DFT results

Within DFT-PBEsol, the (11$\bar{2}$0) surface plane of Fe$_{2}$CoNi (R3m) (slab thickness = 7.4 Å) (remark: doubtful: the cells may differ in a second way, such as a distortion that only some of them made, so their differences needn't come from the stated change) is found to have a work function of 4.24 eV. Within DFT-PBEsol, the (110) surface plane of Nb$_{2}$Co$_{2}$GaSb (I$\bar{4}$2d) (slab thickness = 4.1 Å) is found to have a surface energy of 2.21 J/m2. Within DFT-HSE06, a substitutional Re impurity at the Ga site in IGZO (R3m) (1 out of 4) is found to have a calculated widest gap near the Fermi level of 1.442 eV, a calculated gap between filled and empty levels of 0.942 eV and a net spin moment of the cell of 4 μB. Experiment gives undoped InGaZnO4 (R-3m) a band gap of 3.27 eV (powder, optical gap). Within MACE-MPA-0 (machine-learned potential), a neutral missing In atom (next to 1 As and 3 Sb) in In$_{4}$NAs$_{2}$Sb (R3m) (vs. pure elements, 32 atoms/cell) is found to have a defect formation energy of 0.59 eV. Within DFT-HSE06, Ca$_{2}$SnS$_{4}$ (Pbam) is found to have a calculated band gap of 1.79 eV. Experiment gives Ca2SnS4 (orthorhombic) a band gap of 2.32 eV. Within DFT (LDA), a two-dimensional structure of vanadium(III) chloride (P$\bar{3}$1m) (thickness of 2 layers) is found to have a net moment of 0.50 μB/atom. Within DFT-r2SCAN, Zr$_{8}$C$_{3}$N$_{4}$O (R$\bar{3}$m) is found to have a lattice constant a of 6.562 Å and a lattice constant c of 16.02 Å. FeCo4Ge (C2/m) was studied in DFT-HSE06 (remark: doubtful: it includes the strain energy of another functional's geometry), where its energy of formation equals -0.05 eV/atom. Rb2Ga2As2O (C2/m) was studied in DD-RSH-CAM, where its calculated band gap equals 2.02 eV. Within DFT-HSE06, a sheet of MoTlOI4 (C2) (1 layer) (remark: not the ground state) is found to have a net moment of 0.14 μB/atom. ZnIn$_{2}$GeN$_{4}$ (Fmm2) was studied in DFT-PBEsol, where its median energy of the optical transitions equals 5.264 eV. A neutral missing Sc atom in SrScAs (P4/nmm) (vs. pure elements, 48 atoms/cell) was studied in r²SCAN+rVV10, where its defect formation energy equals 0.83 eV. A substitutional Sn impurity at the Pb site in SrPb$_{2}$Te$_{3}$ (C2/m) (1 out of 10) was studied in mBEEF (remark: doubtful: it includes the strain energy of another functional's geometry), where its substitution energy equals 0.48 eV. Within DFT-PBEsol, the (10$\bar{1}$1) surface plane of YCr$_{2}$O$_{6}$ (P$\bar{3}$1m) (slab thickness = 12.7 Å) is found to have a net moment of 0.33 μB/atom. In$_{4}$NP$_{2}$As (Pmm2) was studied in DFT-PBEsol, where its density of states within about 0.4 eV of the Fermi level equals 0.046 states/eV per atom. A neutral missing F atom in LiTl$_{2}$FeF$_{6}$ (Fm$\bar{3}$m) (cell size N$_{atoms}$ = 40) was studied in r²SCAN+rVV10, where its net spin moment of the cell equals 19 μB. LiDySe$_{2}$ (R$\bar{3}$m) was studied in DFT-r2SCAN, where its net moment equals 1.25 μB/atom. Within HISS+SOC, the (100) surface of MoRu2Ni (Imm2) (8.1 Å film) (remark: doubtful: it includes the strain energy of another functional's geometry) is found to have a surface energy of 2.86 J/m2. Within DFT (LDA), the (110) surface plane of Sr$_{5}$CaZn$_{4}$ (P4/mmm) (slab thickness = 5.4 Å) is found to have a work function of 1.44 eV. ZrTi$_{4}$Fe$_{5}$ (P4/mmm) was studied in DFT-HSE06, where its calculated band gap equals 0.00 eV. Within DFT-PBEsol, La$_{4}$N$_{2}$SSe$_{2}$ (C2/m) (remark: doubtful) is found to have a static permittivity of 22.1. Hf3Ti3CuTe2 (P-62m) was studied in DFT-PBEsol, where its volume equals 18.9 Å³/atom. The (10$\bar{1}$0) surface plane of Ga$_{2}$AlAs$_{3}$ (P31m) (slab thickness = 18.0 Å) was studied in GAM, where its calculated smallest direct gap equals 1.202 eV. NaO$_{4}$I (C2/c) was studied in HSE06@PBE, where its calculated widest gap near the Fermi level equals 4.123 eV and its calculated gap between filled and empty levels equals 4.123 eV.